DFT results

Formula, Space group, Case, Theory, Remark, Highest zone-center phonon frequency [cm-1], experimental value
NaZnAs, "P4/nmm, #129", "ε_biax = +2.25% in the (001) plane, all other strains zero", r2SCAN meta-GGA, without LO-TO splitting, 218, -
La2RuAlO6, P4/mmm, -, PET-OMat-S (machine-learned potential), without LO-TO splitting, 725, -
hexagonal close-packed Pd, -, applied [1-100]–[0001] shear of +4.5%, DFT (PBEsol), without LO-TO splitting, 226, -
TaSi5C5Sn, "Cm, #8", -, MACE-MPA-0 (machine-learned potential), without LO-TO splitting, 744, -
TaNbCN, "P4/mmm, #123", -, PET-MAD-S 1.6 (machine-learned potential), without LO-TO splitting, 520, -
ordered Sn0.25Ge0.5Si0.25O2, "Cmm2, #35", -, PET-MAD-S 1.6 (machine-learned potential), without LO-TO splitting, 863, -
RuWCN, "Pmn21, #31", -, PET-MAD-S 1.6 (machine-learned potential), without LO-TO splitting, 724, -
TiMoRe2, "Fm-3m, #225", -2% (110) biaxial strain, DFT (PBE), without LO-TO splitting, 299, -
CaPd5, "P6/mmm, #191", -1.6% (0001) biaxial strain, SevenNet-0 (machine-learned potential), without LO-TO splitting, 273, -
LiMgSb, "P4/nmm, #129", -, r2SCAN meta-GGA, without LO-TO splitting, 360, -
ordered Sn0.125Si0.875, "R3, #146", pressurized to 3 GPa, DFT (PBEsol), without LO-TO splitting, 494, -
γ-Ge3N4, -, -, DFT (PBE), without LO-TO splitting, 797, "highest zone-centre phonon 856 cm⁻¹ (powder, Raman spectroscopy)"